DFT results

Within r2SCAN meta-GGA, tetragonal Pd6Tl2H (P4/mmm, #123) is found to have a shear modulus of 41 GPa and a Young modulus of 112 GPa.
Within HSE06 with spin-orbit coupling, orthorhombic zinc tin antimonide (Pmma, #51) is found to have a bandgap calculated using HSE06 with SOC of 0.00 eV and an E_inv (HSE06, negative for inverted bands) of -0.48 eV.
SrNd2Cu2O6 (I4/mmm) (double counting: following, kelvin: 600) was studied in PBEsol+DMFT at 600 K, paramagnetic (remark: 4f moments left out), where its largest dynamically screened local magnetic moment along a single axis in the paramagnetic phase (DMFT) equals 0.80 Bohr magnetons and its largest instantaneous local magnetic moment along one axis from DMFT equals 0.91 Bohr magnetons.
cubic Ti3Mn8Sn5 (100) (Pm-3m, #221) was studied in r2SCAN meta-GGA, where its surface energy σ equals 1.15 J m⁻².
orthorhombic Al6B (Cmcm, #63) was studied in r2SCAN meta-GGA, where its V/N equals 14.7 Å^3/atom.
tetragonal Li2AgF6 (P4_2/mnm, #136) was studied in HSE06 hybrid DFT, where its calculated E_gap equals 2.11 eV.
monoclinic thorium monocarbide (C2/m, #12) was studied in r2SCAN meta-GGA, where its V/N equals 19.8 Å^3/atom. As measured, ThC (Fm-3m) has a volume of 24.46 Å³/atom (diffraction).
rhombohedral Sn3Bi2 (R-3m, #166) was studied in r2SCAN+rVV10, where its V/N equals 31.0 Å^3/atom.
Y3PdH5 (Pmmm) was studied in r2SCAN meta-GGA, where its bulk modulus B equals 91 GPa.
Within r2SCAN+U, orthorhombic CuNiFeSnO5 (Pmn2_1, #31) is found to have a magnetic moment of 0.00 μ_B/atom.
tetragonal LaSc3InN5 (P4mm, #99) was studied in r2SCAN meta-GGA, where its magnetic moment equals 0.00 μ_B/atom.
Within r2SCAN meta-GGA, tetragonal Mn3CoPd2 (P4/mmm, #123) is found to have a D_calc of 8.65 g cm⁻³, an E_compound − E_competing phases of 63 meV/atom, an E_coh per atom of 4.13 eV per atom and an electronic DOS g(E_F) of 0.21 per eV per atom.